DFT results

[PBE+D3(BJ)] Hf2N2ClBr [R3m]: bulk modulus B = 56 GPa
[PET-MAD-S 1.6 (machine-learned potential)] InAlNSb [R3m]: bulk modulus B = 69 GPa
[PET-OMat-S+D3(BJ) (machine-learned potential)] W3MoSeS5Te2 [Pm]: bulk modulus B = 54 GPa
[SevenNet-l3i5 (machine-learned potential)] ordered Sc0.6In0.4N [C2/m]: bulk modulus B = 181 GPa
[EAM (force field)] Pt [Fm-3m]: bulk modulus B = 281 GPa; vs measured: bulk modulus = 275.3 GPa
[PET-OMat-S (machine-learned potential)] Zr4CrN5 [Immm]: bulk modulus B = 232 GPa
[PET-MAD-S 1.6 (machine-learned potential)] Li7Au2N3 [R-3m]: bulk modulus B = 71 GPa
[DFT-LDA] YInSc2N4 [Pmm2]: bulk modulus B = 202 GPa
[DFT (PBE)] B2 AlCo [Pm-3m]: bulk modulus B = 180 GPa; vs measured: bulk modulus = 162 GPa
[DFT (PBE)] Co4Al3Fe [Im-3m]: bulk modulus B = 186 GPa
[MACE-MPA-0 (machine-learned potential)] WMo2Si6 [Immm]: bulk modulus B = 268 GPa
[PET-OMat-S (machine-learned potential)] PdNi [Pmmn]: bulk modulus B = 178 GPa
[MACE-MPA-0 (machine-learned potential)] ThAl3 [P63/mmc]: bulk modulus B = 98 GPa
[GFN1-xTB (tight binding)] InGa5As2P4 [P1]: bulk modulus B = 68 GPa
[r²SCAN+D4] AgCuIn4 [I422]: bulk modulus B = 71 GPa
[DFT (PBEsol)] TaNbP2 [Cm]: bulk modulus B = 211 GPa